Simulation summary

cubic BaF₂ by HSE06 -> theoretical min. direct gap 8.85 eV, mass density 4.87 g/cc, decomposition energy ΔE_d (compound minus competing phases) -1458 meV per atom [expt.: smallest direct gap = 11.0 eV (far-UV reflectance), density = 4.89 g/cm³ (printed as specific gravity)]
Sr₂ZrO₄ in Cmce, no. 64 by HSE06 -> theoretical min. direct gap 5.07 eV
CrV(BO₃)₂ in R-3, no. 148 by r2SCAN+U -> theoretical min. direct gap 1.71 eV
LaGdCl₆ in P-1, no. 2 by HSE06 -> theoretical min. direct gap 5.47 eV
SrMgSi in Pnma, no. 62 by HSE06 -> theoretical min. direct gap 0.40 eV
KOsO₃ in Pm-3m, no. 221 by r2SCAN+rVV10 -> theoretical min. direct gap 0.96 eV
tetragonal Na3PS4 in P-421c by HSE06 -> theoretical min. direct gap 3.33 eV [expt.: band gap = 4.05 eV (powder, UV-vis diffuse reflectance)]
Cs₅Co₂O₇ in Cmcm, no. 63 by r2SCAN+U -> theoretical min. direct gap 1.08 eV